Simulation summary

SnFe2V (space group Fm-3m) by DFT-r2SCAN (remark: not the ground state; doubtful) → near-Fermi-level density of states (DOS, window half-width ≈ 0.2 eV) 0.819 states/eV per atom, ⟨vF⟩ 2.616 10⁵ m/s, degree of spin polarisation around EF -47.83 %, largest atomic spin magnetic moment 2.286 μ_B
ordered GaTe0.5Se0.5, two-dimensional crystal by DFT-PBEsol (remark: doubtful) → valence band maximum below the vacuum level 5.43 eV
Cs2PdI2F4 (space group C2/m), +0.5% uniaxial strain along [010] by DFT-PBEsol (remark: doubtful: the cell may not be fully relaxed) → calculated minimum direct band gap 0.594 eV
Li6Eu6As17 (space group I-43m) by PBE+U → E_f -0.50 eV per atom
silver cobaltite (AgCoO2) (space group R-3m), ε = +1.5% along [0001], all other strain components zero by DFT-PBEsol (remark: without LO-TO splitting) → highest-frequency Γ mode without LO–TO splitting 604 1/cm
ZnMnCl2Br2 (space group C2/m) by rVV10 → B0 25 GPa
Na3AlP2 (space group C2/c), -1.5% biaxial strain in the (001) plane by DFT-r2SCAN → calculated bandgap 1.91 eV
YInAl2O6 (space group R32), on the lattice of LaYAl2O6 by HSE06@PBE → calculated minimum direct band gap 3.518 eV
NiRu3Y2 (space group R-3m), +1% (11-20) biaxial strain by PET-OMAD-S (machine-learned potential) → cell volume per atom 16.7 A^3/atom
ZrNbGe2O8 (space group P-4m2), pressure: 6 GPa by SevenNet-l3i5 (machine-learned potential) → cell volume per atom 10.6 A^3/atom
Mn2FeCo (space group Pmm2) by MEAM (force field) (remark: without LO-TO splitting) → highest-frequency Γ mode without LO–TO splitting 272 1/cm
Sn3CdTe4 (space group Pm-3m) by PET-OMat-S (machine-learned potential) → νH 0.275, speed of sound (longitudinal, polycrystalline) 3.255 km/s, transverse acoustic velocity vT in polycrystalline form 1.813 km/s, Debye temperature derived from elastic moduli 189.7 K
CoCuLi4O4 (space group P2/m), -0.5% (001) biaxial strain by RPBE → magnetization M 0.12 μB/atom
SnCd2Se2Te (space group P3m1), at 3 GPa by DFT (LDA) → cell volume per atom 23.6 A^3/atom
fluorite-type platinum dialuminide, lattice parameters set to PtGa2 values by DFT-r2SCAN → B0 133 GPa
SnZrO4 (space group Cmmm), -3% (010) biaxial strain, out-of-plane dimension fixed by DFT-PBEsol → minimum optical phonon frequency ω_min at the Γ point (imaginary modes negative) -27.95 1/cm
CdTlAg4La2 (space group P4/mmm) by optB88-vdW → E_f -0.27 eV per atom
silver(I) carbonate (Ag2CO3) (space group C2/m), pressure: 2.5 GPa by DFT-PBE → effective mass of electrons 0.53 m_0
TaWS4 (space group P-6m2), +2% biaxial strain in the (0001) plane, other dimensions held by rev-vdW-DF2 → near-Fermi-level density of states (DOS, window half-width ≈ 0.2 eV) 0.406 states/eV per atom, E(ε) − E(0) 12.92 meV per atom, mean in-plane stress (negative in compression) 5.277 GPa
TaNbO5 (space group Cm), -0.75% biaxial strain in the (001) plane by DFT-r2SCAN → d_max from Ta to its first coordination shell 2.096 Å, εzz (z normal to the (001) plane) 1.336 %
TiVSi2 (space group Cmmm) by DFT-PBEsol (remark: without LO-TO splitting) → highest-frequency Γ mode without LO–TO splitting 394 1/cm
h-boron nitride (space group P63/mmc), +2% uniaxial deformation along [1-100] by rev-vdW-DF2 → cell volume per atom 9.1 A^3/atom; vs measured: unstrained BN (P63/mmc): volume = 9.04 Å³/atom (diffraction)
ordered Ta0.5Nb0.5C (space group P4/mmm) by DFT-PBE → minimum optical phonon frequency ω_min at the Γ point (imaginary modes negative) 176.3 1/cm
Li2SrGeS4 (space group I-42m), -0.8% biaxial strain in the (001) plane by DFT (LDA) → εzz (z normal to the (001) plane) 0.852 %